First-principles data

Formula & Symmetry & Case & Functional & Remark & Computed bandgap [eV] & observed \\
\hline
CoTa2O6 & Pbcn & - & r2SCAN+U & - & 3.28 & CoTa2O6 (P42/mnm): optical gap 3.22 eV (taking the gap as direct, at an unstated temperature, by diffuse reflectance, on a powder) \\
TaThN$_{3}$ & Pnma & - & HSE06 with spin-orbit coupling & - & 1.44 & - \\
MoTiLaSrO$_{6}$ & Pmmm & - & hybrid DFT (HSE06) & - & 1.51 & - \\
Li4PbO4 & Cmcm & - & GW (G0W0@HSE06) & - & 4.28 & - \\
IrSc$_{2}$O$_{6}$ & P4$_{2}$/mnm & - & DFT (r2SCAN) & - & 0.34 & - \\
N$_{3}$H$_{12}$NaLiAl$_{7}$SnF$_{30}$ & P1 & start: r²SCAN & GW (G0W0@r2SCAN) & - & 10.45 & - \\
Mo$_{2}$AlBa$_{4}$LiO$_{12}$ & Fd-3m & - & hybrid DFT (HSE06) & - & 3.34 & - \\
CrLu$_{3}$Nd$_{3}$SbTe & P-6 & - & DFT-PBEsol & 4f levels left out & 0.00 & - \\
ZrMg$_{2}$Se$_{4}$ & Cmmm & - & hybrid DFT (HSE06) & - & 1.53 & - \\
CuRuFeMnTi$_{2}$ & P4/mmm & - & DFT (r2SCAN) & - & 0.00 & - \\
In$_{5}$Cs$_{7}$Si$_{6}$O$_{22}$ & Pm & - & r2SCANh & - & 2.97 & - \\
BiSnHg$_{2}$Cs$_{3}$ & P2$_{1}$/m & - & DFT (r2SCAN) & - & 0.71 & - \\
thallium gallium diselenide (TlGaSe$_{2}$) & I-4m2 & - & hybrid DFT (HSE06) & - & 1.37 & TlGaSe2 (monoclinic, C2/c): band gap 1.95 eV (indirect) \\
Co3NiSn2 & P3 & - & DFT (r2SCAN) & - & 0.00 & - \\
Nb4Ni2C & Fd-3m & - & DFT (r2SCAN) & - & 0.00 & - \\
NaGeRuO$_{5}$ & C2/c & - & hybrid DFT (HSE06) & - & 2.25 & - \\